Calculated properties

ilmenite-type MgSnO₃ by HSE06@PBE -> calculated bandgap energy 4.15 eV [experiment: MgSnO3 (phase not stated): optical gap = 3.38 eV (film, direct allowed, spray-deposited from 1:1 Mg:Sn solution, annealed at 500 C, Tauc plot)]
Ga2CO (R3m) by GGA-PBE -> calculated bandgap energy 0.00 eV
InAl₂P₃ (I4̄m2, tetragonal), (100)-oriented surface, 7.9 Å thick layer by optB88-vdW -> calculated bandgap energy 1.36 eV
hexagonal Na₃Bi (P6₃/mmc, hexagonal), (0001)-oriented surface, 9.6 Å thick layer by GGA-PBEsol (remark: doubtful: the gap is so narrow that the bands may be crossed or inverted) -> calculated bandgap energy 0.12 eV [experiment: Na3Bi (6-layer polytype, P63/mmc): band gap = 0.07 eV (film, 3 layers, 4.5 K, scanning tunnelling spectroscopy)]
LaGa₂ (P6/mmm, hexagonal) by r²SCAN+D3(BJ) -> calculated bandgap energy 0.00 eV [experiment: band gap = 0 eV (a metal, no gap)]
SrSnS₃ (Pnma, orthorhombic), (010)-oriented surface, 5.8 Å thick layer by PBE0@PBE -> calculated bandgap energy 3.34 eV
TaMoN2 (Imm2), (100) surface, 7.2 Å film by GGA-PBEsol -> calculated bandgap energy 0.00 eV
1T-TaSe₂ (P3̄m1, trigonal), nanosheet, 3-layer slab by optB88-vdW -> calculated bandgap energy 0.00 eV [experiment: bulk TaSe2 (2H, P63/mmc): band gap = 0 eV (a metal, no gap)]
CuAlSnO₄ (Imma, orthorhombic) by LDA -> calculated bandgap energy 0.00 eV
Ru₂Pt (Immm, orthorhombic), (010)-oriented surface, 3.8 Å thick layer by BLYP -> calculated bandgap energy 0.00 eV
SnBiSbTe₄ (R3m, rhombohedral), nanosheet, 2-layer slab by HSE -> calculated bandgap energy 0.70 eV
diamond cubic Si (Fd3̄m, cubic), (001)-oriented surface, H-capped slab of thickness 10.9 Å by HSE06@PBE -> calculated bandgap energy 1.82 eV [experiment: bulk Si (diamond, Fd-3m): band gap = 1.11 eV (298 K)]
YAlO₃ (R3̄c, rhombohedral) by HSE -> calculated bandgap energy 6.84 eV
stishovite (SiO₂) by PBE0@PBE -> calculated bandgap energy 7.91 eV [experiment: optical gap = 8.75 eV (single crystal, 290 K, optical absorption threshold)]
orthorhombic LaScO₃, (100)-oriented surface, 11.5 Å thick layer by B3LYP -> calculated bandgap energy 5.14 eV [experiment: bulk LaScO3 (Pnma): band gap = 6.0 eV (onset of optical conductivity)]
3R-MoSe₂ (R3m, rhombohedral), nanosheet, thickness 1 layer by optB86b-vdW -> calculated bandgap energy 1.56 eV [experiment: MoSe2 (3-layer polytype, R3m): optical gap = 1.4 eV (nanostructure, 2 layers, 4 K, photoluminescence)]
CdZnTe₂ (R3m, rhombohedral) by PBE0@PBE -> calculated bandgap energy 2.25 eV
CdZnGeO₄ (Pmma, orthorhombic) by PW91 -> calculated bandgap energy 0.79 eV
MgCd₃Te₄ (R3m, rhombohedral), (112̄0)-oriented surface, 6.9 Å thick layer by GGA-PBEsol -> calculated bandgap energy 1.71 eV
BN, thin film exposing the (110) face, ca. 9 Å thick, outermost boron exchanged for indium by AM05 -> calculated bandgap energy 0.00 eV
Ga₃AsSb₂ (Imm2, orthorhombic), (010)-oriented surface, 12.7 Å thick layer by r²SCAN -> calculated bandgap energy 0.57 eV
In₂GaAsSb₂ (Imm2, orthorhombic), (100)-oriented surface, 8.9 Å thick layer by HSE06+D3(BJ) -> calculated bandgap energy 1.36 eV
Ga2TeSe (P3m1), sheet, 2 layers by HSE06@PBE -> calculated bandgap energy 1.63 eV [experiment: GaTe0.5Se0.5 (alloy, monoclinic, C2/m): band gap = 1.8 eV (nanostructure, photoluminescence)]
Pb₃STe₂ (P3̄m1, trigonal) by HSE03 -> calculated bandgap energy 0.94 eV
WMoTe₄ (C2/m, monoclinic), nanosheet, thickness 1 layer by GGA-PBEsol -> calculated bandgap energy 1.10 eV
Mg₂Zn₂STe₃ (Cm, monoclinic), (010)-oriented surface, 10.6 Å thick layer by GGA-PBE -> calculated bandgap energy 2.11 eV
Hf₄ZrS₁₀ (C2/m, monoclinic), nanosheet, 2-layer slab by LDA -> calculated bandgap energy 0.91 eV
Hg₂ZnS₂Se (P3m1, trigonal), (112̄0)-oriented surface, 10.4 Å thick layer by HSE06+D4 -> calculated bandgap energy 1.53 eV
Ca, (110) film, about 14 Å thick, with Sr for the outermost Ca by AM05 -> calculated bandgap energy 0.00 eV
NiRuSi₄ (P4/mmm, tetragonal) by BLYP -> calculated bandgap energy 0.00 eV
Pb2ZrSnO6 (Pmm2) by HSEsol -> calculated bandgap energy 3.33 eV
TiCoNiAl (P4mm, tetragonal), (110)-oriented surface, 6.2 Å thick layer by GGA-PBEsol -> calculated bandgap energy 0.00 eV